Computed values

We ran hybrid DFT (HSE06) on spinel Ge3N4 (+1% uniaxial deformation along [001]) and found that its density ρ is 6.595 g/cm³, its average nearest-neighbour interatomic distance is 1.917 Å, its minimum distance from Ge to its nearest neighbors is 1.891 Å, its distance from germanium to the furthest atom in its first coordination sphere is 1.998 Å and its average lateral strain is -0.293 %. In the lab, unstrained Ge3N4 (γ, spinel, Fd-3m) shows a density of 6.57 g/cm³.
We ran DFT (r2SCAN) on La6BiPSe4 (C2/m, monoclinic) and found that its density ρ is 6.461 g/cm³, its average nearest-neighbour interatomic distance is 3.054 Å, its lattice parameter along the a axis is 22.62 Å, its unit cell dimension b is 4.373 Å, its c is 7.656 Å and its β (conventional cell) is 109.5 °.
When ScNiAs (F-43m, cubic) (-1.5% biaxial strain parallel to (001)) is calculated with DFT (r2SCAN), the density ρ is 6.197 g/cm³, the average nearest-neighbour interatomic distance is 2.496 Å, the minimum distance from As to its nearest neighbors is 2.496 Å, the distance from arsenic to the furthest atom in its first coordination sphere is 2.496 Å and the strain perpendicular to the (001) plane is 1.142 %.
When θ-Al2O3 (C2/m) is calculated with DFT (r2SCAN), the density ρ is 3.621 g/cm³, the average nearest-neighbour interatomic distance is 1.785 Å, the lattice parameter along the a axis is 11.80 Å, the unit cell dimension b is 2.909 Å, the c is 5.619 Å and the β (conventional cell) is 104.1 °. Experiment gives it a density of 3.56 g/cm³ (θ, 293 K) and a = 11.854, b = 2.904, c = 5.622 Å (neutron powder diffraction, on the paper's own axes).
When Co2Ni2GeTi (P4mm) is calculated with DFT-PBEsol, the density ρ is 8.243 g/cm³, the average nearest-neighbour interatomic distance is 2.309 Å, the lattice parameter along the a axis is 3.484 Å, the c is 5.903 Å and the average distance from the Ti site to its 9 nearest neighbors is 2.557 Å.
When CuTlSe2 (I-42d) is calculated with DFT (r2SCAN), the density ρ is 6.878 g/cm³, the average nearest-neighbour interatomic distance is 2.488 Å, the lattice parameter along the a axis is 5.891 Å, the c is 11.85 Å and the mean Tl–neighbor distance (4 nearest neighbors) is 2.721 Å. As measured, it has a density of 7.11 g/cm³ (chalcopyrite, low-temperature form) and a = 5.844, c = 11.65 Å (chalcopyrite, 298 K, low-temperature form).
We ran DFT (r2SCAN) on PdIrGe2 (Pmc21) and found that its density ρ is 11.62 g/cm³, its average nearest-neighbour interatomic distance is 2.470 Å, its lattice parameter along the a axis is 3.635 Å, its unit cell dimension b is 6.261 Å, its c is 5.572 Å and its average distance from the Pd site to its 6 nearest neighbors is 2.587 Å.
We ran hybrid DFT (HSE06) on MgBe2P2 (P-3m1) and found that its density ρ is 2.450 g/cm³, its average nearest-neighbour interatomic distance is 2.292 Å, its lattice parameter along the a axis is 3.631 Å, its c is 6.191 Å and its average distance from the P site to its 4 nearest neighbors is 2.204 Å. Measurements on it find a = 3.65, c = 6.222 Å (Guinier X-ray powder diffraction).
When K2AuI (Fm-3m, cubic) is calculated with hybrid DFT (HSE06), the density ρ is 4.537 g/cm³, the average nearest-neighbour interatomic distance is 3.629 Å, the lattice parameter along the a axis is 8.381 Å and the average distance from the K site to its 8 nearest neighbors is 3.629 Å.
When W2IrCo (I4/mmm) is calculated with DFT (r2SCAN), the density ρ is 18.43 g/cm³, the average nearest-neighbour interatomic distance is 2.694 Å, the lattice parameter along the a axis is 3.810 Å, the c is 7.684 Å and the average distance from the Co site to its 12 nearest neighbors is 2.702 Å.
When hexagonal Y2O2S (P-3m1) is calculated with DFT (r2SCAN), the density ρ is 4.886 g/cm³, the average nearest-neighbour interatomic distance is 2.387 Å, the lattice parameter along the a axis is 3.792 Å, the c is 6.601 Å and the average distance from the Y site to its 4 nearest neighbors is 2.270 Å. Measurements on Y2O2S (P-3m1) find a density of 4.86 g/cm³ (trigonal, 293 K) and a = 3.79, c = 6.596 Å.
When BaZnGaSi2 (I-4m2, tetragonal) is calculated with DFT (r2SCAN), the density ρ is 5.196 g/cm³, the average nearest-neighbour interatomic distance is 2.698 Å, the lattice parameter along the a axis is 4.630 Å, the c is 9.798 Å and the average distance from the Ga site to its 4 nearest neighbors is 2.622 Å.
We ran hybrid DFT (HSE06) on ordered SnS0.2Se0.4Te0.4 (I4mm, tetragonal) and found that its density ρ is 5.883 g/cm³, its average nearest-neighbour interatomic distance is 2.847 Å, its lattice parameter along the a axis is 4.339 Å, its c is 31.14 Å and its average distance from the Sn site to its 6 nearest neighbors is 3.093 Å.
When CaNi2Al (R-3m, rhombohedral) is calculated with DFT (r2SCAN), the density ρ is 4.237 g/cm³, the average nearest-neighbour interatomic distance is 2.494 Å, the lattice parameter along the a axis is 4.111 Å, the c is 14.81 Å and the average distance from the Al site to its 6 nearest neighbors is 2.395 Å.
We ran DFT (r2SCAN) on ordered Cs0.5K0.5CaSb (P4mm, tetragonal) and found that its density ρ is 3.282 g/cm³, its average nearest-neighbour interatomic distance is 3.375 Å, its lattice parameter along the a axis is 5.410 Å, its c is 8.569 Å and its average distance from the Sb site to its 4 nearest neighbors is 3.172 Å.
We ran hybrid DFT (HSE06) on ordered Mg0.25Hg0.75Te (P-43m, cubic) and found that its density ρ is 6.752 g/cm³, its average nearest-neighbour interatomic distance is 2.817 Å, its lattice parameter along the a axis is 6.538 Å and its mean Hg–neighbor distance (4 nearest neighbors) is 2.840 Å.
When InPO4 (I4_1/amd, tetragonal) is calculated with DFT (r2SCAN), the density ρ is 5.276 g/cm³, the average nearest-neighbour interatomic distance is 1.652 Å, the lattice parameter along the a axis is 6.684 Å, the c is 5.912 Å and the mean In–neighbor distance (8 nearest neighbors) is 2.258 Å. When InPO4 (Cmcm) is measured, the density is 4.9 g/cm³.
We ran DFT (r2SCAN) on BaRhAg2 (R3m, rhombohedral) and found that its density ρ is 7.367 g/cm³, its lattice parameter along the a axis is 4.699 Å and its average distance from the Ag site to its 6 nearest neighbors is 2.756 Å.
We ran DFT (r2SCAN) on ZrSiC2 (Cm) and found that its density ρ is 4.795 g/cm³, its average nearest-neighbour interatomic distance is 1.926 Å, its lattice parameter along the a axis is 11.29 Å, its unit cell dimension b is 3.257 Å, its c is 5.506 Å and its β (conventional cell) is 101.4 °.
We ran hybrid DFT (HSE06) on ordered In0.5Al0.5Se (C2/c, monoclinic) and found that its density ρ is 4.451 g/cm³, its average nearest-neighbour interatomic distance is 2.569 Å, its lattice parameter along the a axis is 10.40 Å, its unit cell dimension b is 8.621 Å, its c is 6.161 Å and its β (conventional cell) is 125.9 °.
We ran DFT (r2SCAN) on LaLu3S8 (P1, triclinic) and found that its density ρ is 5.571 g/cm³, its average nearest-neighbour interatomic distance is 2.493 Å, its lattice parameter along the a axis is 4.883 Å, its unit cell dimension b is 7.800 Å, its c is 8.449 Å and its average distance from the La site to its 7 nearest neighbors is 2.907 Å.
We ran DFT (r2SCAN) on PbSn5S6 (C2/m, monoclinic) and found that its density ρ is 5.533 g/cm³, its average nearest-neighbour interatomic distance is 2.862 Å, its lattice parameter along the a axis is 7.154 Å, its unit cell dimension b is 12.36 Å, its c is 7.146 Å and its β (conventional cell) is 109.4 °.
When CsCl-type KH (Pm-3m, cubic) (+1.2% biaxial strain parallel to (001)) is calculated with DFT (r2SCAN), the density ρ is 1.703 g/cm³ and the strain perpendicular to the (001) plane is 0.173 %. Experiment gives unstrained KH (B1, Fm-3m) a density of 1.43 g/cm³.
We ran DFT (r2SCAN) on ordered GaP0.125As0.875 (R3m, rhombohedral) and found that its density ρ is 5.153 g/cm³, its average nearest-neighbour interatomic distance is 2.434 Å, its lattice parameter along the a axis is 3.988 Å, its c is 78.14 Å and its average distance from the Ga site to its 4 nearest neighbors is 2.442 Å.
When Ti2Pt3 (C2/m, monoclinic) is calculated with DFT (r2SCAN), the density ρ is 14.72 g/cm³, the average nearest-neighbour interatomic distance is 2.679 Å, the lattice parameter along the a axis is 8.741 Å, the unit cell dimension b is 3.897 Å, the c is 6.117 Å and the β (conventional cell) is 132.5 °.
When HgCl3 (C2, monoclinic) is calculated with DFT-PBEsol, the density ρ is 4.056 g/cm³, the average nearest-neighbour interatomic distance is 2.405 Å and the average distance from the Cl site to its 2 nearest neighbors is 2.431 Å.
We ran DFT (r2SCAN) on V5Fe (Cmmm, orthorhombic) and found that its density ρ is 6.850 g/cm³, its average nearest-neighbour interatomic distance is 2.487 Å, its lattice parameter along the a axis is 4.201 Å, its unit cell dimension b is 12.31 Å, its c is 2.912 Å and its average distance from the Fe site to its 14 nearest neighbors is 2.688 Å.
When In4Al3Sb6As (R3m, rhombohedral) is calculated with DFT (r2SCAN), the density ρ is 5.033 g/cm³, the average nearest-neighbour interatomic distance is 2.718 Å, the lattice parameter along the a axis is 4.472 Å, the c is 76.89 Å and the average distance from the Sb site to its 4 nearest neighbors is 2.758 Å.
We ran DFT-PBEsol on AgNO3 (P2_12_12, orthorhombic) and found that its density ρ is 4.417 g/cm³, its average nearest-neighbour interatomic distance is 1.486 Å, its lattice parameter along the a axis is 3.902 Å, its unit cell dimension b is 6.393 Å, its c is 5.120 Å and its shortest Ag nearest-neighbor distance is 2.354 Å. In the lab, AgNO3 (Pbca) shows a density of 4.352 g/cm³ (given as specific gravity).
When ordered Ga0.6Al0.4As (R3m, rhombohedral) is calculated with DFT (r2SCAN), the density ρ is 4.643 g/cm³, the average nearest-neighbour interatomic distance is 2.454 Å, the lattice parameter along the a axis is 4.012 Å, the c is 49.10 Å and the average distance from the As site to its 4 nearest neighbors is 2.456 Å.
When HfSiC2 (P63mc) is calculated with DFT (r2SCAN), the density ρ is 7.303 g/cm³, the average nearest-neighbour interatomic distance is 1.947 Å, the lattice parameter along the a axis is 3.359 Å, the c is 10.73 Å and the average distance from the Hf site to its 4 nearest neighbors is 2.117 Å.
We ran DFT (r2SCAN) on W3Cu (Immm, orthorhombic) and found that its density ρ is 16.97 g/cm³, its average nearest-neighbour interatomic distance is 2.657 Å, its lattice parameter along the a axis is 3.252 Å, its unit cell dimension b is 4.345 Å, its c is 8.519 Å and its average distance from the Cu site to its 14 nearest neighbors is 2.876 Å.